DFT results

Zr6C3N2 in #12, (110) facet, 14.1 Å slab by hybrid DFT (HSE06) → theoretical bandgap 0.00 eV
technetium phosphide (TcP3) in #62, (010) facet, 4.6 Å slab by DFT-LDA → theoretical bandgap 0.00 eV
Zr5CN4 in #71, (010) facet, 9.1 Å slab by DFT (PBEsol) → theoretical bandgap 0.00 eV
Zn3Hg2Se4Te in #160, (010) facet, 4.2 Å slab by MS-B86bl → theoretical bandgap 1.84 eV
strontium calcium bismuth sulfide (Sr2Ca2Bi2S) in #69 by hybrid DFT (HSE06) → theoretical bandgap 1.20 eV
Fe3Co2 intermetallic in #139, (001) facet, 21.1 Å slab by hybrid DFT (HSE06) → theoretical bandgap 0.00 eV
Mn2AgAuCu2Al2 in P-4m2 by DFT (r2SCAN) → theoretical bandgap 0.00 eV
RbCl2F in Cm by HISS → theoretical bandgap 5.20 eV
ScCl in R-3m, sheet, 1 layer by HSE06+D3(BJ) → theoretical bandgap 0.00 eV
scandium cobalt nickel germanide (ScCoNiGe2) in #119, (100) facet, 3.8 Å slab by DFT (PBEsol) → theoretical bandgap 0.00 eV
scandium nickel arsenide (Sc2NiAs) in #38, (010) facet, 5.5 Å slab by DFT (PBEsol) → theoretical bandgap 0.00 eV
calcium gallium nitride (Ca4Ga2N) in #141, (101) facet, 9.3 Å slab by hybrid DFT (HSE06) → theoretical bandgap 0.00 eV
MnFe2Ni intermetallic in #156 by DFT (r2SCAN) → theoretical bandgap 0.00 eV
ordered In0.5Al0.5P in #122 by vdW-DF-cx → theoretical bandgap 1.64 eV; vs measured: In0.5Al0.5P (alloy, F-43m): smallest direct gap 2.69 eV (film, 5 K)
Ir4Co in I4/m by SCAN+rVV10 → theoretical bandgap 0.00 eV
LaYRuCu intermetallic, slab cut parallel to the (110) plane, approx. thickness 7 Å, Ni instead of the outermost Cu by hybrid DFT (HSE06) → theoretical bandgap 0.00 eV